Simulation summary

At the B3PW91 level, WMoSe4 in #187 (+2.25% (0001) biaxial strain, out-of-plane dimension fixed) shows a theoretical band-gap energy of 1.6 eV. In experiments on Mo0.5W0.5Se2 (monolayer, P63/mmc), the optical gap is 1.57 eV (monolayer, 300 K, photoluminescence).
According to WC, SrIrCd4 in #51 has a theoretical band-gap energy of 0.0 eV.
According to PBE0@PBE, KLaHf2O6 in #123 has a theoretical band-gap energy of 6.0 eV.
According to r2SCAN+rVV10, Ga4TeSe2S in P3m1 has a theoretical band-gap energy of 0.9 eV.
At the hybrid DFT (HSE06) level, BaGeAs2 in #156 shows a theoretical band-gap energy of 0.0 eV.
At the DFT (PBEsol) level, Ti2CN in #164 (ε_[0001] = +1.5%, uniaxial) shows a theoretical band-gap energy of 0.0 eV.
At the PBE0@PBE level, SnSi2 in I-4m2 shows a theoretical band-gap energy of 1.4 eV.
According to hybrid DFT (HSE06), LaLuO3 (lanthanum lutetium oxide) in #156 (at the lattice parameters of LaGdO3) has a theoretical band-gap energy of 5.7 eV. When LaLuO3 (Pnma) is measured, the optical gap is 5.6 eV (at an unstated temperature, on a single crystal).